Simulation summary

formula & symmetry & system & theory & cell volume per atom [Å³ per atom] & experiment \\
\hline
InCu5Sn2 & Amm2 & - & DFT-r2SCAN & 16.2 & - \\
MgLiCuSnS4 & I-4 & - & DFT-r2SCAN & 21.3 & - \\
WPd3 & I4/mmm & at 2.5 GPa & DFT-HSE06 & 14.5 & - \\
Ta3Mo2Rh & P4/mmm & - & BEEF-vdW & 16.8 & - \\
trigonal Th2NBiO & P3m1 & - & SevenNet-0 (machine-learned potential) & 22.9 & - \\
triclinic C2ClNO & P-1 & at 1.5 GPa & rVV10 & 15.2 & - \\
cubic InAl2Sn & Fm-3m & - & LAK & 22.5 & - \\
rhombohedral Mg2Hg3S5 & R-3m & - & DFT-HSE06 & 19.6 & - \\
trigonal CrHfAs2 & P-3m1 & +1% biaxial strain in the (0001) plane & DFT-HSE06 & 18.9 & - \\
A15 V3Au & - & -1.2% biaxial strain in the (001) plane & MACE-MPA-0 (machine-learned potential) & 14.5 & unstrained V3Au (Pm-3m): volume = 15.57 Å³/atom (diffraction) \\
cubic NbRu2Ti & Fm-3m & - & AM05+SOC & 14.8 & - \\
rock salt TiN & Fm-3m & +1% biaxial strain in the (001) plane & r2SCAN+D3(BJ) & 9.5 & unstrained TiN (Fm-3m): volume = 9.49 Å³/atom (diffraction) \\